Computed values

crystal, symmetry, case, measured, theory, remark, result
L12 TiPt3, -, "aluminum at the platinum position (AlPt), 1 of 24 replaced", -, DFT (PBEsol), -, ΔE_sub 0.30 eV
TaTe2, R3m, "sheet, 1 layer", "bulk TaTe2 (C2/m): band gap = 0 eV (metallic, no gap)", HSE03+SOC, -, calculated bandgap 0.00 eV
Ir3Co5Ni2, P3m1, "gold at the iridium position (AuIr) (next to 9 Ir and 3 Ni), 16.7% Au doping", -, rMS-RPBEl, -, mean density of states in a window of roughly ±0.4 eV centred on EF 1.016 states/eV per atom; spin polarization near the Fermi level -36.38 %; total spin moment per cell 21.71 Bohr magnetons; largest local magnetic moment (spin contribution) 2.018 Bohr magnetons
La2H5, I41/amd, "(110) surface plane, 3.9 Å thick", -, DFT (PBEsol), -, mean density of states in a window of roughly ±0.2 eV centred on EF 0.221 states/eV per atom
NbIrCo4, F-43m, -, -, HSE06 hybrid DFT, -, largest local magnetic moment (spin contribution) 2.204 Bohr magnetons
stannite-type Cu2ZnSnS4, -, "manganese at the tin position (MnSn), 1 of 4 replaced", -, HSE06 hybrid DFT, -, calculated widest band gap in the vicinity of the Fermi level 0.886 eV; calculated energy gap between occupied and unoccupied states 0.000 eV; total spin moment per cell 3 Bohr magnetons; largest local magnetic moment (spin contribution) 4.143 Bohr magnetons
ScAg3P2O8, C2/m, -, -, DFT (PBEsol), -, highest Gamma-point phonon wavenumber of the calculated cell 1079 cm^-1
SrTlO2Br, P21/m, "(010) surface, 4.4 Å film", -, HSE06 hybrid DFT, -, calculated smallest direct gap 3.963 eV
MgLaCu2Al, I-4m2, -, -, r2SCAN meta-GGA, -, enthalpy of formation -0.25 eV per atom
CdSn3Te4, P4/mmm, "(110) surface plane, 6.2 Å thick", -, r2SCAN meta-GGA, doubtful, mean density of states in a window of roughly ±0.2 eV centred on EF 0.075 states/eV per atom
PtCu4Ga, P-3m1, -, -, MACE-MPA-0 (machine-learned potential), -, enthalpy of formation -0.16 eV per atom
Nb3Ru4Cu, I4/mmm, -, -, DFT (PBEsol), -, frequency of the lowest Γ-point optical mode (negative values denote imaginary frequencies) 80.61 cm^-1